Calculated properties

TiPtAg (I4mm) was studied in HSE12s, where its theoretical VBM–CBM gap equals 0.00 eV.

KSrRhH$_{6}$ (No. 216) (biaxially strained by +3% in the (110) plane, cell otherwise fixed) was studied in DFT (PBEsol), where its theoretical VBM–CBM gap equals 2.90 eV.

Within evGW0@r2SCAN, ZrAuIn (No. 216) is found to have a theoretical VBM–CBM gap of 0.67 eV.

Within MS-B86bl, NbNiGe (No. 186) is found to have a theoretical VBM–CBM gap of 0.00 eV.

Within rVV10, MnS$_{2}$ (No. 166) (under biaxial strain of +3.6% in the (0001) plane) is found to have a theoretical VBM–CBM gap of 0.00 eV. Experimentally, unstrained MnS2 (Pa-3) has a band gap of 2.0 eV (approximate value quoted from Zhou et al.).

Within B3LYP, Li$_{2}$InGaSe$_{4}$ (No. 82) (P = 4.5 GPa) is found to have a theoretical VBM–CBM gap of 3.29 eV.

CaAuGe (P-6m2) (on the lattice of BaAuGe) was studied in hybrid DFT (HSE06), where its theoretical VBM–CBM gap equals 0.00 eV.

CdPbSn$_{2}$Te$_{4}$ (No. 10) (at the lattice parameters of MgPbSn$_{2}$Te$_{4}$) was studied in hybrid DFT (HSE06), where its theoretical VBM–CBM gap equals 0.00 eV.

Within DFT (r2SCAN), BaZnGa$_{3}$ (No. 107) is found to have a theoretical VBM–CBM gap of 0.00 eV.

Within AM05, CsAlSe$_{3}$ (No. 9) (biaxially strained by +1.6% in the (001) plane, cell otherwise fixed) is found to have a theoretical VBM–CBM gap of 1.69 eV.

Nb5Mo3 (P4/mmm) (-2% biaxial strain in the (100) plane) was studied in OFR2, where its theoretical VBM–CBM gap equals 0.00 eV.

Within DFT (LDA), ZrNbGa (No. 139) is found to have a theoretical VBM–CBM gap of 0.00 eV.

NaTlSSe (No. 24) was studied in DFT (PBEsol), where its theoretical VBM–CBM gap equals 0.91 eV.

Bi$_{4}$SeTe$_{5}$ (No. 12) was studied in GW (G0W0 from HSE06), where its theoretical VBM–CBM gap equals 0.69 eV.

Within DFT (PBEsol), BaCu$_{2}$TiS$_{3}$Se (No. 1) is found to have a theoretical VBM–CBM gap of 0.86 eV.

Within hybrid DFT (HSE06), LaAgMgCd$_{4}$ (No. 123) is found to have a theoretical VBM–CBM gap of 0.00 eV.

Mg2Sb2S4BrCl (Cm) was studied in DFT (r2SCAN), where its theoretical VBM–CBM gap equals 2.21 eV.

Within hybrid DFT (HSE06), wurtzite BP (uniaxial strain ∥ [11$\bar{2}$0]: +0.8%) is found to have a theoretical VBM–CBM gap of 1.79 eV. In experiments on unstrained BP (adamantine, F-43m), the band gap is 2.0 eV (300 K).

tetragonal perovskite KNbO$_{3}$ was studied in SCAN, where its theoretical VBM–CBM gap equals 2.12 eV.

InAl$_{6}$N$_{7}$ (No. 160) (uniaxial strain ∥ [0001]: +0.5%) was studied in HSE12s, where its theoretical VBM–CBM gap equals 2.58 eV.

Cu2TeF6 (R-3) was studied in B3PW91, where its theoretical VBM–CBM gap equals 2.05 eV.

W$_{2}$Mo$_{2}$SSe$_{7}$ (No. 156) was studied in PBEsol+DMFT, where its theoretical VBM–CBM gap equals 0.46 eV.

Ga4AlSb5 (Imm2) was studied in hybrid DFT (HSE06), where its theoretical VBM–CBM gap equals 1.01 eV. In experiments on Al0.2Ga0.8Sb (alloy, F-43m), the band gap is 0.94 eV (300 K, cast ingot, p-type 8.6e17 to 2.8e18 cm-3, optical).

SrCu$_{2}$Te$_{2}$ (No. 139) was studied in DFT (r2SCAN), where its theoretical VBM–CBM gap equals 0.70 eV.